First-principles data

In experiments on bulk Mo (Im-3m), the band gap is 0 eV (a metal, no gap). RPBE gives the (001) surface plane of Mo (molybdenum) (space group No. 229) (11.0 Å film) a theoretical VBM–CBM gap of 0.00 eV.
LDA predicts that BiSbTe2Se (space group No. 160) (remark: doubtful: the gap is so narrow that the bands may be crossed or inverted) has a theoretical VBM–CBM gap of 0.08 eV.
optB86b-vdW gives the (110) surface of TiGeSi (space group F222) (8.4 Å film) a theoretical VBM–CBM gap of 0.00 eV.
LDA predicts that In2AlGaSb4 (space group Pm) has a theoretical VBM–CBM gap of 0.00 eV.
HSE06 gives the (100) surface of ZrHfO4 (space group I-4m2) (6.0 Å film) a theoretical VBM–CBM gap of 5.23 eV.
PBEsol gives the (11-20) surface plane of NiAs-type zirconium monotelluride (7.5 Å film) a theoretical VBM–CBM gap of 0.00 eV.
Measurements on bulk AlN (2H, P63mc) find a band gap of 6.2 eV (direct). HSE06 gives the (11-20) surface of layered hexagonal AlN (space group P63/mmc) (5.0 Å film) a theoretical VBM–CBM gap of 3.04 eV.
HSE06 predicts that the (001) surface plane of Ge (germanium) (space group No. 96) (8.9 Å film, hydrogen-capped) has a theoretical VBM–CBM gap of 1.89 eV.
PBEsol gives the (100) surface plane of HfNi2GaAs (space group No. 107) (5.7 Å film) a theoretical VBM–CBM gap of 0.00 eV.
HSE06 gives a (001) thin film of Sc2SnO5 (about 10 Å thick (on the ordered crystal's own axes), with Se for the outermost O) a theoretical VBM–CBM gap of 0.76 eV.
PBE0@PBE gives a sheet of LiBiCl4 (space group C2/m) (1 layer) a theoretical VBM–CBM gap of 4.57 eV.
LDA gives the (11-20) surface of Hg3Zn2Se2Te3 (space group R3m) (4.5 Å film) a theoretical VBM–CBM gap of 1.87 eV.
HSEsol gives ScSbSTe2 (space group No. 8) (remark: doubtful: the step to a band edge, which was taken from another method's bands, may not hold here) a theoretical VBM–CBM gap of 0.43 eV.
HSE06@PBE predicts that Si6SnC5 (space group No. 157) has a theoretical VBM–CBM gap of 1.46 eV.
LDA predicts that a nanosheet of TiSnS2Se2 (space group No. 10) (2 layers) has a theoretical VBM–CBM gap of 0.00 eV.
PBE+D3(BJ) predicts that a nanosheet of In2GaTe4 (space group No. 156) (2 layers) has a theoretical VBM–CBM gap of 0.00 eV.